Compound & Space group & Case & Theory & Result & observed \\
\hline
Ta$_2$NbAsP$_2$ & Amm2, no. 38 & -2% uniaxial deformation along [001] & GGA-PBEsol & lowest q = 0 optical phonon frequency ν$_{opt}$ (minus sign if imaginary) 137.4 cm⁻¹ & - \\
NiCu$_4$ & I4/m, no. 87 & same cell size and shape as PdCu$_4$ & r²SCAN & lowest q = 0 optical phonon frequency ν$_{opt}$ (minus sign if imaginary) 138.4 cm⁻¹ & - \\
Cd5ZnSSe5 & R3 & - & r²SCAN & lowest q = 0 optical phonon frequency ν$_{opt}$ (minus sign if imaginary) 36.95 cm⁻¹ & - \\
SrAuGaN & P4/nmm, no. 129 & - & PET-MAD-S 1.6 (machine-learned potential) & lowest q = 0 optical phonon frequency ν$_{opt}$ (minus sign if imaginary) 36.24 cm⁻¹ & - \\
CuK$_{4}$O$_{2}$RbSe & No. 123 & - & GGA-PBEsol & lowest q = 0 optical phonon frequency ν$_{opt}$ (minus sign if imaginary) 56.24 cm⁻¹ & - \\
CdTe (cadmium telluride) & R3m, no. 160 & - & GGA-PBEsol & lowest q = 0 optical phonon frequency ν$_{opt}$ (minus sign if imaginary) 23.75 cm⁻¹ & - \\
zinc-blende CdS & F-43m & -0.5% biaxial strain in the (110) plane & GGA-PBEsol & lowest q = 0 optical phonon frequency ν$_{opt}$ (minus sign if imaginary) 236.0 cm⁻¹; directionally averaged lattice thermal conductivity κ$_L$ at room temperature 14.87 W/mK; orientation-averaged phonon thermal conductivity at room temperature for isotopically pure material 15.69 W/mK & unstrained CdS (P63mc): thermal conductivity = 20 W/(m K) (283 K, handbook value) \\
BaCu$_2$S$_2$ & P$\bar{3}$m1, no. 164 & - & GGA-PBEsol & lowest q = 0 optical phonon frequency ν$_{opt}$ (minus sign if imaginary) 58.63 cm⁻¹ & - \\